olivine cobalt orthosilicate | rVV10 | lattice constant a: 10.347 Å | lattice constant b: 5.995 Å | lattice constant c: 4.854 Å; vs measured: a = 10.304, b = 6.004, c = 4.782 Å (diffraction, on the paper's own axes)
LuPrSe3 (Cmcm, #63) | r2SCAN+D3 | lattice constant a: 4.017 Å | lattice constant b: 13.023 Å | lattice constant c: 9.919 Å; vs measured: a = 4.005, b = 12.996, c = 9.865 Å (193 K, diffraction, on the paper's own axes)
samarium chromite (Pnma, #62) | AM05 | lattice constant a: 5.505 Å | lattice constant b: 7.579 Å | lattice constant c: 5.290 Å; vs measured: a = 5.501, b = 7.645, c = 5.368 Å (polycrystal, 295 K, powder X-ray diffraction, on the paper's own axes)
face-centered tetragonal indium | MS2 | lattice constant a: 3.190 Å | lattice constant c: 5.017 Å; vs measured: a = 4.598 Å (tetragonal, 298 K, face-centred cell)
L12 PdAu3 (Pm-3m) | MS2 | lattice constant a: 4.022 Å
CsGdTe3Zn (Cmcm, #63) | B3LYP | lattice constant a: 4.569 Å | lattice constant b: 17.554 Å | lattice constant c: 12.080 Å; vs measured: a = 4.416, b = 16.715, c = 11.699 Å (153 K, diffraction, on the paper's own axes)
fluorite-type lanthanum dihydride (Fm-3m, #225) | GGA-PBE | lattice constant a: 5.661 Å; vs measured: a = 5.667 Å (fluorite, X-ray diffraction)
antimony pentoxide (C2/c, #15) | B3LYP | lattice constant a: 12.824 Å | lattice constant b: 4.859 Å | lattice constant c: 5.484 Å | cell angle β: 103.45 degrees; vs measured: a = 12.65, b = 4.78, c = 5.42 Å (powder, X-ray diffraction, on the paper's own axes)
Ag8SiS6 (Pna21) | AM05 (remark: it relaxed far from the starting structure) | lattice constant a: 14.836 Å | lattice constant b: 7.440 Å | lattice constant c: 10.430 Å; vs measured: a = 15.024, b = 7.428, c = 10.533 Å (diffraction, on the paper's own axes)
hexagonal FeGe (P6/mmm) | HSE06+D3 | lattice constant a: 4.996 Å | lattice constant c: 4.143 Å; vs measured: a = 4.995, c = 4.053 Å (hexagonal B35 (CoSn-type) kagome, undistorted 1x1x1, single crystal, 300 K, single-crystal X-ray diffraction)
wurtzite magnesium telluride | B3LYP | lattice constant a: 4.624 Å | lattice constant c: 7.521 Å; vs measured: a = 4.54, c = 7.39 Å (wurtzite, 298 K)
NaB3O5 (P21/c) | SCAN | lattice constant a: 8.862 Å | lattice constant b: 11.062 Å | lattice constant c: 12.026 Å | cell angle β: 90.33 degrees
Ge2Hf3 (P4/mbm, #127) | r²SCAN | lattice constant a: 7.115 Å | lattice constant c: 3.703 Å; vs measured: a = 7.06, c = 3.72 Å (U3Si2 type)
magnesium plumbide (Fm-3m, #225) | MS2 | lattice constant a: 6.837 Å; vs measured: a = 6.799 Å (antifluorite)
skutterudite LaRu4Sb12 | r2SCAN+D3 | lattice constant a: 9.286 Å; vs measured: a = 9.27 Å (filled skutterudite)
trigonal antimony triiodide | HSE | lattice constant a: 7.777 Å | lattice constant c: 22.568 Å; vs measured: a = 7.5, c = 20.93 Å (DO5)
inverse Heusler CoFe2Si (F-43m, #216) | LAK | lattice constant a: 5.683 Å; vs measured: a = 5.64 Å (polycrystal, 295 K, powder X-ray diffraction)
Ba2InSe5Sm (Cmc2_1, #36) | r2SCAN+D3 | lattice constant a: 4.300 Å | lattice constant b: 18.922 Å | lattice constant c: 13.339 Å; vs measured: a = 4.287, b = 18.805, c = 13.25 Å (153 K, diffraction, on the paper's own axes)
K2Mo2O7 (P-1) | BLYP | lattice constant a: 7.157 Å | lattice constant b: 7.520 Å | lattice constant c: 7.861 Å | cell angle α: 80.79 degrees | cell angle β: 69.55 degrees | cell angle γ: 85.61 degrees
Bi2Ca (Cmcm, #63) | LAK | lattice constant a: 4.838 Å | lattice constant b: 17.708 Å | lattice constant c: 4.658 Å; vs measured: a = 4.696, b = 17.081, c = 4.611 Å (orthorhombic ZrSi2 type, 300 K, powder XRD, on the paper's own axes)
A15 Cr3Ga (Pm-3n) | r2SCAN-L | lattice constant a: 4.574 Å; vs measured: a = 4.64 Å (Cr3Si type)
chromium hexacarbonyl (Pnma, #62) | HSE | lattice constant a: 12.594 Å | lattice constant b: 11.667 Å | lattice constant c: 6.734 Å; vs measured: a = 11.769, b = 11.092, c = 6.332 Å (diffraction, on the paper's own axes)
wurtzite zinc sulfide (P6_3mc, #186) | r²SCAN | lattice constant a: 3.806 Å | lattice constant c: 6.245 Å; vs measured: a = 3.84, c = 6.28 Å (wurtzite)
boron carbide (Cm, #8) | r2SCANh | lattice constant a: 8.737 Å | lattice constant b: 5.586 Å | lattice constant c: 5.037 Å | cell angle β: 118.80 degrees